1. trigonal tantalum tungsten titanium carbide (TaWTi2C4) (P3m1, No. 156), on the lattice of TaWMo2C4: r2SCAN+SOC computed band gap 0.00 eV
2. CsLu2F7 (Cmmm): hybrid DFT (HSE06) computed band gap 8.77 eV
3. orthorhombic ordered Sc2In0.5Al0.25Ga0.25 (Imm2, No. 44): DFT (r2SCAN) computed band gap 0.00 eV
4. rhombohedral AlGa4NAs4 (R3m, No. 160): hybrid DFT (HSE06) computed band gap 0.00 eV
5. triclinic HfCa4Ge3O12 (P-1, No. 2): HLE17 computed band gap 3.31 eV
6. Mo3WO12 (Cm): hybrid DFT (HSE06) computed band gap 2.52 eV
7. rhombohedral indium gallium zinc oxide (InGaZnO4) (R3m, No. 160): r2SCAN0 computed band gap 4.02 eV [experiment: InGaZnO4 (R-3m): band gap 3.5 eV (single crystal)]
8. monoclinic lithium tantalum oxide (Li3TaO4) (C2/m, No. 12), -3% biaxial strain in the (001) plane: DFT (r2SCAN) computed band gap 2.75 eV [experiment: unstrained Li3TaO4 (alloy, Fm-3m): band gap 4.65 eV]
9. orthorhombic Cd3BeSeTe3 (Amm2, No. 38): hybrid DFT (HSE06) computed band gap 1.75 eV
10. Sr2Au3Ge (R-3m): rev-vdW-DF2 computed band gap 0.00 eV
11. Pb5CdS5Se (P3m1), +1% uniaxial strain along [0001]: HISS+SOC computed band gap 0.66 eV
12. rhombohedral zinc oxide (ZnO) (R3m, No. 160): DSH computed band gap 3.60 eV [experiment: ZnO (wurtzite, P63mc): band gap 3.37 eV (bulk)]